Al2CuCo (space group No. 67) by WC => atomic volume 12.2 Å^3/atom
Cs2TlSb (space group P21/m) by PET-MAD-S 1.6 (machine-learned potential) => atomic volume 48.7 Å^3/atom
Bi2Ca5O2 (space group No. 123) by SCAN => atomic volume 23.9 Å^3/atom
AuMoV2 (space group No. 129) by PET-OMat-S (machine-learned potential) => atomic volume 15.2 Å^3/atom
SnPt2O6 (space group C2/m) by rVV10 => atomic volume 12.6 Å^3/atom
schreibersite (NiFe2P) by DFT (r2SCAN) => atomic volume 11.1 Å^3/atom
NbTe4 (space group P4/mcc) by DFT-PBEsol => atomic volume 28.6 Å^3/atom; vs measured: volume 28.88 Å³/atom (diffraction)
LaSr4Ba (space group No. 38) by DFT (r2SCAN) => atomic volume 53.4 Å^3/atom